Computed values

We ran DFT-PBE on the (100) facet of AlGa4P5 (Imm2, orthorhombic) (3.9 Å thick) and found that its ionization potential (IP) is 5.7 eV.
When the (110) surface of SnGe (F-43m) (8.6 Å film, hydrogen-capped) is calculated with DFT-PBE, the ionization potential (IP) is 4.5 eV.
When the (110) facet of cubic potassium antimonide (11.9 Å thick) is calculated with DFT-PBE, the ionization potential (IP) is 2.7 eV. Measurements on K3Sb (phase not stated) find an ionisation energy of 2.6 eV (film, effective photoemission threshold of photocathode).
When the (100) surface of stishovite (SiO2) (P42/mnm) (8.4 Å film) is calculated with HSE06@PBE, the ionization potential (IP) is 10.0 eV. In experiments on SiO2 (amorphous), the ionisation energy is 9.4 eV.
When a sheet of Ge2Al2S5 (P-3m1) (1 layer) is calculated with DFT-PBEsol, the ionization potential (IP) is 5.4 eV.
We ran DFT-PBEsol on the (101) facet of rutile (titania) (7.4 Å thick) and found that its ionization potential (IP) is 6.5 eV. Measurements on TiO2 (P42/mnm) find an ionisation energy of 7.36 eV (single crystal, (001) face, photoelectron spectroscopy).
When the (11-20) facet of Al3ScN4 (P3m1, trigonal) (8.0 Å thick) is calculated with DFT-r2SCAN, the ionization potential (IP) is 5.1 eV.
We ran PBE+D3(BJ) on the (11-20) facet of ZnCdTe2 (R3m, rhombohedral) (4.5 Å thick) and found that its ionization potential (IP) is 5.3 eV.
We ran BLYP on the (001) facet of theta-aluminum oxide (C2/m, monoclinic) (22.0 Å thick) and found that its ionization potential (IP) is 6.4 eV.
We ran DFT-PBE on a sheet of PtP2SnSe6 (C2) (1 layer) and found that its ionization potential (IP) is 5.1 eV.
When a 2D sheet of PtSnS3Se (Pm, monoclinic) (N = 2 layers) is calculated with DFT (LDA) (remark: doubtful), the ionization potential (IP) is 6.3 eV.
When the (11-20) facet of Ga2InSbAs2 (P3m1, trigonal) (4.3 Å thick) is calculated with AM05, the ionization potential (IP) is 5.0 eV.